When half-Heusler ZrCoSb in F-43m is calculated with DFT (PBEsol) (remark: without LO-TO splitting), the maximum zone-center phonon frequency (no LO-TO splitting) is 238 cm-1.

When hexagonal diamond Si in No. 194 (-3% biaxial strain in the (10-10) plane) is calculated with GFN1-xTB (tight binding), the V/N is 21.2 Å³/atom. Experiment gives unstrained Si (Fd-3m) a volume of 20.02 Å³/atom (298 K, diffraction).

When L12 ScAl3 is calculated with DFT (PBE), the VRH Poisson's ratio is 0.182, the polycrystalline longitudinal elastic wave velocity v_l is 7.732 km s⁻¹, the v_t (polycrystal) is 4.822 km s⁻¹ and the Debye temperature from elastic constants is 611.5 K. In experiments on it, the Poisson's ratio is 0.22 (L1_2, 298 K).

We ran DFT (PBEsol) on ε-TiH2 and found that its unit-cell parameter a is 3.177 angstrom, its c-axis length is 4.136 angstrom, its density is 3.968 g cm⁻³ and its mean distance to the closest neighbouring atom is 1.895 angstrom. When it is measured, a = 4.44 Å (ε, face-centred tetragonal, face-centred tetragonal cell, cathodically formed hydride layer) and the density is 3.9 g/cm³ (tetragonal).

We ran DFT (PBE) on B1 NaF (+2% uniaxial strain along [111], other dimensions held) and found that its calculated electronic band gap is 5.99 eV. Experiment gives unstrained NaF (Fm-3m) a band gap of 11.5 eV.

We ran DFT (PBE) on RuS2 in P42/mnm and found that its density of states N(E) averaged over approximately E_F ± 0.2 eV is 0.393 states/eV per atom.

When B1 RbI is calculated with DFT-LDA, the polycrystalline longitudinal elastic wave velocity v_l is 2.422 km s⁻¹, the v_t (polycrystal) is 1.262 km s⁻¹ and the Debye temperature from elastic constants is 118.1 K. Experimentally, it has a longitudinal speed of sound of 2.231 km/s (NaCl structure, polycrystal, derived from elastic constants and density, VRH average), a transverse speed of sound of 1.198 km/s (298 K) and a Debye temperature of 107 K (rocksalt, calorimetric, low-temperature limit).

We ran DFT (PBEsol) on YAs in Fm-3m (on the lattice of ScAs) and found that its ρ(300 K) is 11.5 μΩ-cm.